Calculated properties

Zr3Se2S4 (space group P-1, No. 2), at the lattice parameters of Sn3Se2S4; WC; calculated energy band gap 0.63 eV
Zr4Co2In5 (space group P2/m), +1.5% biaxial strain in the (001) plane; DFT-PBEsol; maximum distance from In to its first-shell neighbors 3.303 Å; lattice strain Δd/d0 of the (001) planes -1.074 %
LiC (space group Immm), +1.5% biaxial strain in the (001) plane; DFT-PBEsol; atomic volume 11.9 Å³ per atom; vs expt.: unstrained LiC (Immm): volume = 11.99 Å³/atom (diffraction)
SnO (space group Pmn21); r²SCAN+rVV10 (remark: doubtful); c 3.995 Å
PtS2 (space group P-3m1, No. 164); MACE-MPA-0+D3(BJ) (machine-learned potential) (remark: doubtful: it relaxed to a cell whose proportions differ from the given one's by over 8%); lowest zone-centre optic mode frequency (negative when imaginary) 276.8 cm⁻¹
MnFeNi2 (space group I-4m2, No. 119); DFT-r2SCAN (remark: not the ground state); electronic density of states near the Fermi level (within about 0.2 eV) 0.428 states/eV per atom; average electron speed at the Fermi level 4.694 10⁵ m/s; spin polarisation of the electronic states near the Fermi level -34.15 %; maximum atom-resolved spin moment 3.535 μ_B
CaAg (space group Cmcm); SCAN (remark: doubtful); electronic density of states near the Fermi level (within about 0.2 eV) 0.513 states/eV per atom
MnFePd6 (space group P4/mmm, No. 123); DFT-PBE; atomic volume 14.9 Å³ per atom
BaSe3 (space group P-42_1m, No. 113), +2.25% biaxial strain parallel to (001); vdW-DF-cx (remark: without LO-TO splitting); maximum zone-center phonon frequency (no LO-TO splitting) 220 cm⁻¹
ordered AlSe0.75S0.25 (space group P3m1, No. 156), at the lattice parameters of Ga4Se3S; DFT-HSE06; calculated minimum direct band gap 2.739 eV
wurtzite BP, +1% biaxial strain parallel to (0001); RPBE; direction-averaged hole mass mh (harmonic mean) 0.359 m0
FeS, atomically thin sheet, at the lattice parameters of FeSe; MS2 (remark: doubtful); electronic density of states near the Fermi level (within about 0.2 eV) 0.462 states/eV per atom